First-principles data

rhombohedral Mg$_{9}$Zn$_{3}$GeSe$_{13}$ (52-70) (No. 146) by r2SCAN → specific surface energy 0.44 J m-2
rhombohedral Mg$_{6}$Ti$_{9}$N$_{16}$ (No. 166) by r2SCAN → net magnetization 0.00 μB/atom
cubic MoTc$_{2}$Si (No. 225) by r2SCAN → atomic volume 13.9 Å³/atom
monoclinic RbHfAsS (No. 14) by r2SCAN → lowest formation energy of an A$_{B}$ + B$_{A}$ antisite defect pair 4.41 eV
orthorhombic Ba$_{2}$YInO$_{5}$ (010) (No. 46) by r2SCAN (remark: may be polar) → specific surface energy 1.68 J m-2
Hf2Cr2C3 (C2/m) by r2SCAN → ΔH$_{f}$ -0.56 eV per atom
Mg4ZnS5 (P2/m) by a hybrid's calculation of manganese's light (HSE06 ΔSCF on r²SCAN+U's structure, scaled to measurement) → Mn²⁺ emission energy 1.86 eV
orthorhombic LiPa$_{2}$TaO$_{8}$ (No. 20) by r2SCAN → calculated electronic band gap 3.43 eV